As measured, unstrained TaCo3 (Pm-3m) has a volume of 12.36 Å³/atom (diffraction). At the r2SCAN level, L12 TaCo$_{3}$ (#221) (-1.5% uniaxial strain along [111]) shows a volume of 11.6 Å³/atom.
According to r2SCAN, tetragonal CoNiIn$_{6}$ (#123) (remark: doubtful) has a volume of 20.6 Å³/atom.
At the MACE-MPA-0+D3(BJ) (machine-learned potential) level, monoclinic C$_{3}$H$_{5}$AuClN (#11) (at 2 GPa) shows a volume of 11.5 Å³/atom.
At the PBEsol level, rhombohedral V$_{4}$TiC$_{5}$ (#166) (-2% biaxial strain in the (0001) plane) shows a volume of 8.7 Å³/atom.